Calculated properties

Compound	Space group	Case	lab value	Method	Remark	Result
scandium aluminum nitride (Sc4Al3N7)	R-3m, No. 166	+1% equibiaxial strain in (0001)	-	DFT (r2SCAN)	-	orientationally averaged effective hole mass (harmonic average) 0.450 m_e; E(ε) − E(0) 3.309 meV/atom; mean in-plane stress σ∥ (positive = tensile) 5.501 GPa
zirconium ruthenium phosphide (ZrRuP)	Pnma, No. 62	+0.5% strain applied along the [001] axis	-	PET-MAD-S 1.6 (machine-learned potential)	-	atomic volume 15 Å3/atom
GaLiSSe	-	isolated sheet, fixed InGaSSe cell	-	WC	-	computed min. direct gap 0.164 eV
tantalum platinum silicide (TaPtSi)	F-43m, No. 216	fixed TaNiSi cell	-	DFT-PBEsol	without LO-TO splitting	highest phonon wavenumber at q = 0 (without LO–TO splitting) 354 1/cm
MoSSe	P-6m2, No. 187	-	MoSSe (Janus 1H monolayer, P3m1): optical gap = 1.75 eV (monolayer, 77 K, photoluminescence)	optB88-vdW	-	computed Eg 0.6 eV
Hf2ZrNbO8	P-4m2	+2.4% biaxial strain in the (001) plane	-	DFT (r2SCAN)	doubtful: the average over energy may be far from the value at the Fermi level itself, and can even change the other way	N(E) within ~0.4 eV of EF 0.249 states/eV per atom
Li3PS4	I-42m, No. 121	-2% strain applied along the [110] axis	-	PET-OMat-S (machine-learned potential)	-	atomic volume 20 Å3/atom
OsPbPAs	P3m1, No. 156	-	-	DFT-PBEsol	-	ΔHf 0.3 eV per atom
gold bromide (AuBr)	-	isolated sheet	-	DFT-PBE	-	electron affinity (EA) 3.4 eV
B32 AlLi	-	uniaxial ε_[001] = +3%, ε⊥ = 0	-	DFT-PBE	-	N(E) within ~0.2 eV of EF 0.177 states/eV per atom; average Fermi velocity 5.854 10⁵ m/s; E(ε) − E(0) 2.691 meV/atom; uniaxial normal stress (compression negative) 1.781 GPa
indium gallium yttrium nitride (InGa4YN6)	P3m1, No. 156	-	-	rev-vdW-DF2	-	orientationally averaged effective hole mass (harmonic average) 0.579 m_e
gadolinium cobalt silicide (GdCo2Si2)	I4/mmm, No. 139	+1.2% strain applied along the [001] axis	-	MACE-MPA-0 (machine-learned potential)	-	E(ε) − E(0) 0.884 meV/atom; uniaxial normal stress (compression negative) 1.589 GPa
TiSe	Pm-3m	-	TiSe (P63/mmc): volume = 17.06 Å³/atom (diffraction)	DFT (r2SCAN)	-	atomic volume 16 Å3/atom
RuNbCN	P3m1, No. 156	-	-	WC	doubtful: it includes the strain energy of another functional's geometry	ΔHf -0.3 eV per atom
NaZnCO3F	P-6m2	-	-	DFT-PBE	-	electron effective mass 0.42 m_e
strontium zirconium tin oxide (Sr2ZrSnO6)	P4/mmm, No. 123	under 6 GPa pressure	-	DFT-PBE	-	atomic volume 14 Å3/atom
gold aluminum chloride (AuAlCl4)	R-3m, No. 166	-	-	SevenNet-0 (machine-learned potential)	doubtful: it includes the strain energy of another functional's geometry	ΔHf -0.6 eV per atom
ScSi2TaO8	I-4m2	-	-	DFT (r2SCAN)	-	orientationally averaged effective hole mass (harmonic average) 2.529 m_e
LiAuCu	Imma	-	-	DFT-PBE	-	N(E) within ~0.2 eV of EF 0.300 states/eV per atom
indium selenide (InSe)	-	isolated sheet	-	WC	-	computed min. direct gap 1.406 eV
CuGaO2	P3m1	-	-	DFT-PBEsol	-	N(E) within ~0.2 eV of EF 0.412 states/eV per atom; average Fermi velocity 1.352 10⁵ m/s; DOS spin polarization near EF -15.71 %; largest atomic spin magnetic moment 0.090 Bohr magnetons
Pb2SSe	R-3m	-	PbS0.5Se0.5 (alloy, Fm-3m): band gap = 0.33 eV (300 K)	HSE03	-	computed Eg 0.6 eV
ordered Ge0.1Si0.9	R3m, No. 160	-	-	PET-OMat-S (machine-learned potential)	-	G_Hill 58.91 GPa; VRH Young's modulus 143.3 GPa; single-crystal elastic constant C11 170.7 GPa; single-crystal elastic constant C12 45.52 GPa; single-crystal elastic constant C13 36.47 GPa; single-crystal elastic constant C33 178.5 GPa
H2CdO2	-	isolated sheet, strained -2% along both in-plane axes	-	HSE06@PBE	-	computed min. direct gap 3.830 eV